First-principles data

Ga5PAs4 (Cm)
functional: GFN1-xTB (tight binding)
compression modulus: 59 GPa

CdZnSeTe (R3m, rhombohedral)
functional: PBE
ΔEf: -0.6 eV/atom

TiO₂ (P3₂21, trigonal)
functional: HSE03
calculated direct band gap: 4.697 eV
observed: TiO2 (anatase, I41/amd): smallest direct gap = 3.98 eV (experiment quoted from earlier work)

CoNi2Ge6 (I4/mmm), +1% biaxial strain in the (001) plane
functional: PBEsol
near-Fermi-level density of states (DOS, window half-width ≈ 0.2 eV): 0.412 states/eV per atom
energy relative to the unstrained structure: 1.637 meV per atom
average of the two in-plane principal stresses (tension taken as positive): 1.586 GPa

HfTiGe₂O₈ (Pm, monoclinic)
functional: PBEsol
a: 6.004 angstrom
b-axis length: 3.776 angstrom
c lattice constant: 8.905 angstrom
ρ: 4.109 g/cm³
average nearest-neighbor distance: 1.814 angstrom
∠(a, c) of the conventional cell: 90.06 °

Ti₂SiO₆ (C2, monoclinic), -2% uniaxial strain along [001]
functional: AM05
remark: doubtful
electron effective mass: 1.49 m_0

VAu₄ (I4/m, tetragonal)
functional: PBE
remark: not the ground state
total magnetic moment per atom: 0.4 μ_B/atom
observed: saturation moment per atom = 0.2 μB (approximate, one of several experimental values)

WCr₂B₃ (Amm2, orthorhombic), +2% biaxial strain in the (001) plane
functional: PBEsol
a: 9.050 angstrom
b-axis length: 3.068 angstrom
c lattice constant: 7.927 angstrom
ρ: 9.665 g/cm³
average nearest-neighbor distance: 2.013 angstrom
shortest B–neighbor distance in the first coordination shell: 1.767 angstrom

NbVN₂ (Pmma, orthorhombic), +1.5% biaxial strain in the (010) plane, other dimensions held
functional: PBE
average nearest-neighbor distance: 2.161 angstrom
shortest N–neighbor distance in the first coordination shell: 2.156 angstrom
distance from nitrogen to the furthest atom in its first coordination sphere: 2.189 angstrom

Hf₄PtSi₃ (Pm, monoclinic)
functional: r2SCAN
near-Fermi-level density of states (DOS, window half-width ≈ 0.2 eV): 0.528 states/eV per atom

InAlS₃ (Cm, monoclinic), -1% uniaxial strain along [010]
functional: revPBE+D3(BJ)
electron effective mass: 0.36 m_0

wurtzite GaP, -0.75% biaxial strain in the (0001) plane
functional: PBE
a: 3.851 angstrom
c lattice constant: 6.410 angstrom
ρ: 4.062 g/cm³
average nearest-neighbor distance: 2.368 angstrom
shortest Ga–neighbor distance in the first coordination shell: 2.368 angstrom
distance from gallium to the furthest atom in its first coordination sphere: 2.389 angstrom
observed: GaP (P63mc): a = 3.842, c = 6.335 Å (nanostructure, synchrotron X-ray diffraction); unstrained GaP (cubic, F-43m): density = 4.138 g/cm³ (300 K)

La₂FeAlO₆ (P4/mmm, tetragonal)
functional: PBEsol
ΔEf: -2.9 eV/atom

spinel CuCr₂S₄, at 1.5 GPa
functional: PBEsol
near-Fermi-level density of states (DOS, window half-width ≈ 0.4 eV): 0.430 states/eV per atom
spin polarization near the Fermi level: 79.77 %
largest local magnetic moment (spin contribution): 2.468 Bohr magnetons

ordered Zr₀.₅Hf₀.₅O₂ (P4̄m2, tetragonal)
functional: PBEsol
ΔEf: -3.6 eV/atom

TiTa5Ru6 (P2/m), -2% biaxial strain in the (010) plane
functional: AM05
near-Fermi-level density of states (DOS, window half-width ≈ 0.4 eV): 0.609 states/eV per atom